* La5MgIn3 (P6_3/mcm): DFT (r2SCAN) atomic volume 32.2 Å³ per atom
* CoIn2 (Fddd): DFT (PBEsol) atomic volume 17.7 Å³ per atom; vs experiment: volume 18.46 Å³/atom (diffraction)